Calculated properties

| compound | symmetry | system | method | remark | result | lab value |
|---|---|---|---|---|---|---|
| chalcopyrite-type CuPN2 | - | - | DFT (r2SCAN) | - | phononic thermal conductivity κph parallel to the crystallographic a axis at 300 K from the BTE at the r2SCAN level 13.16 W/(m K); b-axis lattice thermal conductivity at 300 K from the Boltzmann transport equation with r2SCAN 13.16 W/(m K); lattice thermal conductivity along the c axis at 300 K (BTE, r2SCAN) 16.97 W/(m K); r2SCAN BTE mean free path Λ50 at 50% thermal conductivity accumulation at 300 K 287.5 nm; directionally averaged lattice thermal conductivity κl at 300 K for a monoisotopic composition (Peierls–Boltzmann equation, r2SCAN) 14.48 W/(m K); four-phonon (4ph) share of scattering among the phonons responsible for heat transport at 300 K from the Peierls–Boltzmann equation in r2SCAN 19.9 % | - |
| Nb3Au2 | I4/mmm | - | Ziman's formula (on r²SCAN's electron-phonon coupling, with PBEsol's spin-orbit correction) | - | temperature coefficient of the phonon-limited resistivity at 300 K (r2SCAN, with any spin-orbit correction) 0.362 % per K | - |
| MgZr2Cd | P4mm | - | r²SCAN, with independent particles | - | extinction coefficient k of the film at 193 nm 1.83; n (film, λ = 193 nm) 0.87; film thickness required to reach an optical density of 3 at 193 nm 63 nm | - |
| defect chalcopyrite ZnIn2Te4 | - | - | r²SCAN+rVV10 | without LO-TO splitting | highest phonon wavenumber at q = 0 (without LO–TO splitting) 182 cm^-1 | highest zone-centre phonon 171 cm⁻¹ (far-infrared reflectivity) |
| CaIrGa | Pnma | - | r²SCAN, with independent particles | - | extinction coefficient k of the film at 193 nm 1.39; n (film, λ = 193 nm) 1.38 | - |
| Ca3Ga2P4 | C2/c | - | Boltzmann equation in the hybrid HSE06 | - | coherence (tunnelling) conductivity normalised to total κL at 300 K (HSE06 + BTE) 14.81 %; lattice thermal conductivity anisotropy ratio κ_max/κ_min at 300 K (BTE, HSE06) 1.31; smallest principal value of the HSE06 BTE lattice thermal conductivity tensor at 300 K 1.63 W/(m K); mean ratio of phonon linewidth to phonon frequency at 300 K from the Boltzmann equation with HSE06 force constants 2.92 %; directionally averaged HSE06 κL at 300 K 1.97 W/(m K) | - |
| InGa7As8 | F-43m | - | hybrid DFT (HSE06) | - | calculated band gap 1.14 eV | - |
| SbAsSe3 | Pnma | - | HSE06 with spin-orbit coupling where it matters, averaged at 300 K, over all directions | - | direction-averaged hole mass from HSE06 0.47 m0 | - |
| SnP2Se6 | R3 | - | Boltzmann equation in r²SCAN+rVV10 | relaxed again to a c axis 10% shorter than its try's | Wigner coherence term as a fraction of the total lattice thermal conductivity at 300 K (r2SCAN, Boltzmann transport) 3.01 %; lattice thermal conductivity anisotropy ratio κ_max/κ_min at 300 K (BTE, r2SCAN) 3.61; lowest directional κL at 300 K (r2SCAN, phonon BTE) 0.80 W/(m K); mean phonon Γ/ω at 300 K (r2SCAN BTE) 1.53 %; average lattice thermal conductivity at 300 K from the Boltzmann transport equation with r2SCAN 2.19 W/(m K) | - |
| ZnBe2Te3 | Imm2 | temperature: 300 | DFT (r2SCAN) | - | lattice contribution to the thermal conductivity at 300 K, maximized over direction (Boltzmann equation, r2SCAN functional) 24.34 W/(m K); directionally averaged lattice thermal conductivity κl at 300 K for a monoisotopic composition (Peierls–Boltzmann equation, r2SCAN) 22.80 W/(m K); four-phonon (4ph) share of scattering among the phonons responsible for heat transport at 300 K from the Peierls–Boltzmann equation in r2SCAN 7.8 %; r2SCAN BTE mean free path Λ50 at 50% thermal conductivity accumulation at 300 K 153.8 nm; phononic thermal conductivity κph parallel to the crystallographic a axis at 300 K from the BTE at the r2SCAN level 18.23 W/(m K); b-axis lattice thermal conductivity at 300 K from the Boltzmann transport equation with r2SCAN 24.34 W/(m K) | - |
| Tm6Cu16Al7 | Fm-3m | - | DFT (r2SCAN) | - | cell volume per atom 15.4 Å3/atom | - |
| Y2In2Se5 | P-3m1 | - | r²SCAN+rVV10 | - | width of the transparency window above the lowest plasmon 0.00 eV; hyperbolic bandwidth 0.18 eV; chroma 4; perceptual lightness L* 61; a* (redness/greenness) 3; b* value -2 | - |
| CaCuSF | P4/nmm | - | PBEsol, with the gap widened to HSE06's | - | high-frequency dielectric constant with the band gap corrected to the HSE06 value 4.9; static dielectric constant ε0 with a scissor correction to the HSE06 gap 15.7 | - |
| double perovskite Sr2AlTaO6(110) | Fm-3m | - | DFT (r2SCAN) | - | γ_surf 1.65 J m⁻² | - |
| SiAs4Se8 | F-43m | - | G0W0 with spin-orbit coupling | - | calculated band gap 1.06 eV | - |
| Sc4ZnS2 | Cmcm | - | linear response in r²SCAN | - | electron-phonon coupling constant λ 0.50 | - |
| Rb2TiO3 | Cmce | - | DFT (r2SCAN) | - | net spin moment 0.00 μB per atom | - |
| Ba8In2Ga | P-1 | - | DFT (r2SCAN) | - | ΔEf -0.33 eV/atom | - |
| MgV2O5 | Cmcm | - | Boltzmann equation in r²SCAN+U | without scattering by spins | ratio of κph along the most conductive direction to that along the least conductive (300 K, Boltzmann equation, r²SCAN+U) 1.50; lowest directional κL at 300 K (r2SCAN+U, phonon BTE) 4.82 W/(m K); Tr(κph)/3 at 300 K from the phonon Boltzmann equation at the r2SCAN+U level 6.32 W/(m K) | - |
| FeCuSb | P4/nmm | - | DFT (r2SCAN) | - | maximum magnetic moment on an individual atom 2.82 μ_B; μ0M 0.64 T; magnitude of the spin polarization at the Fermi level 22 %; lowest energy among non-FM spin configurations, referenced to FM 17 meV per magnetic atom | ordered moment 1.5 μB (for Fe, neutron powder diffraction), saturation moment per atom 0.5667 μB (polycrystal, 2 K, SQUID magnetometry) |
| La6HfO12(0001) | R-3 | - | DFT (r2SCAN) | - | γ_surf 0.66 J m⁻² | - |
| Sr2MnTiO5 | Ima2 | - | r²SCAN+U | - | bulk modulus B0 120 GPa | - |
| Ti3V2O9 | C2/c | - | r²SCAN+U | - | maximum magnetic moment on an individual atom 1.42 μ_B; μ0M 0.00 T; lowest energy among non-FM spin configurations, referenced to FM -6 meV per magnetic atom | - |
| CsTlTe5 | Cmcm | - | AMSET without the carriers' screening of phonons (r²SCAN's bands fitted to HSE06's, with spin-orbit coupling) | - | μe (AMSET, 600 K) 18 cm² V⁻¹ s⁻¹; maximum n-type power factor at 600 K (AMSET) 17.1 μW/(cm K²); Seebeck coefficient calculated with AMSET at 600 K and an electron concentration of 10¹⁹ cm⁻³ -404 uV/K; ZT at optimal n-type doping (T = 600 K, assumed κL) 0.62; second-best-axis μn at 600 K computed with AMSET 17 cm² V⁻¹ s⁻¹; Fröhlich scattering rate for electrons in the pristine material at 600 K 192.1 per ps | - |